* lithium orthovanadate in #13: PBEsol V/N 8.3 A^3/atom; vs observed: Li3VO4 (Pmn21): volume 10.65 Å³/atom (diffraction)
* tetrafluoromethane phase II, under an applied pressure of 8 GPa: MACE-MPA-0+D3(BJ) (machine-learned potential) V/N 10.6 A^3/atom; vs observed: CF4 (C2/c) at ambient pressure: volume 13.28 Å³/atom (diffraction)
* YbB12 in Fm-3m: r²SCAN V/N 8.0 A^3/atom; vs observed: volume 7.98 Å³/atom (88 K, diffraction)
* manganese mononitride in #139: PET-OMat-S (machine-learned potential) V/N 8.4 A^3/atom
* BaSrCa2Zn4Si4 in #12: PBEsol V/N 22.4 A^3/atom
* Ir5CoAl4 in #123, under an applied pressure of 10 GPa: PET-OMat-S (machine-learned potential) V/N 13.1 A^3/atom
* Pd2AuBi4 in #166, under an applied pressure of 3 GPa: PBEsol V/N 23.7 A^3/atom
* Sr3Tl in #123: PET-OMat-S (machine-learned potential) V/N 44.8 A^3/atom
* Cu2ZnGeTe4 in #40, uniaxial [010] strain of +1.5%: r²SCAN V/N 27.4 A^3/atom
* LiAg2NbSe4 in P-42m: MS-B86bl V/N 30.6 A^3/atom
* MgPbSSe in #160: PBEsol V/N 22.9 A^3/atom
* Li2AlGaTe4 in #7: r²SCAN V/N 30.1 A^3/atom